HfZr2N3 [C2/m] by PET-MAD-S 1.6 (machine-learned potential) → atomic volume 12.0 Å3/atom
orthorhombic TaNbW2S8 [Pmm2] by LDA → atomic volume 17.8 Å3/atom
orthorhombic PdPtS2 [Pmm2] by MACE-MPA-0 (machine-learned potential) → atomic volume 19.2 Å3/atom
monoclinic TiNb5C3N3 [Cm], -2.4% biaxial strain in the (010) plane by PET-MAD-S 1.6 (machine-learned potential) → atomic volume 10.7 Å3/atom
rhombohedral scandium orthoaluminate (ScAlO3) [R32], -1% uniaxial strain along [0001] by PBEsol → atomic volume 10.0 Å3/atom; vs observed: unstrained ScAlO3 (Pnma): volume 9.30 Å³/atom (283 K, diffraction)
cubic Sr2TiSnO6 [Fm-3m] by LDA → atomic volume 12.2 Å3/atom
hexagonal Ga3NSe3 [P-62m], at 3 GPa by PET-OMat-S+D3(BJ) (machine-learned potential) → atomic volume 23.2 Å3/atom
Ag3In3AuSb [Pmm2] by PBEsol → atomic volume 21.1 Å3/atom
MoReSe2Te2 [P3m1] by rev-vdW-DF2 → atomic volume 22.5 Å3/atom
hexagonal hafnium(III) nitride (HfN) [P63/mmc] by PBE → atomic volume 11.8 Å3/atom; vs observed: HfN (Fm-3m): volume 11.53 Å³/atom (diffraction)
Sn6SSe3Te2 [C2/m], +2.4% biaxial strain in the (001) plane by r²SCAN → atomic volume 29.2 Å3/atom
NbSi [Cmmm] by PET-OMAD-S (machine-learned potential) → atomic volume 15.5 Å3/atom
HfZr3S7Se [P3m1], at 4.5 GPa by PBE+D3(BJ) → atomic volume 20.1 Å3/atom
alpha-copper indium selenide, -0.5% biaxial strain in the (001) plane by PET-OMat-S+D3(BJ) (machine-learned potential) → atomic volume 24.3 Å3/atom; vs observed: unstrained CuInSe2 (I-42d): volume 24.26 Å³/atom (diffraction)
monoclinic Ge6SiC5 [Cm], at 4 GPa by SevenNet-0 (machine-learned potential) (remark: doubtful: it relaxed to a cell whose proportions differ from the given one's by over 8%) → atomic volume 12.9 Å3/atom
orthorhombic NbPt2Si3 [Pmc21] by LDA → atomic volume 14.9 Å3/atom